spinel CuFeCr4S8: theory against experiment

Volume. Calculations give 16.28 Å³/atom with DFT-PBEsol, 17.41 Å³/atom with MACE-MPA-0 (machine-learned potential), 16.75 Å³/atom with SevenNet-l3i5 (machine-learned potential), 17.36 Å³/atom with DFT-r2SCAN and 17.21 Å³/atom with DFT-PBE. Experiment gives 17.36 Å³/atom (diffraction).

Lattice constant a. Calculations give 9.697 Å with DFT-PBEsol and 9.877 Å with DFT-PBE. Measurements give 9.907 Å (diffraction) and 9.901 Å (spinel, powder, ordered tetrahedral cations).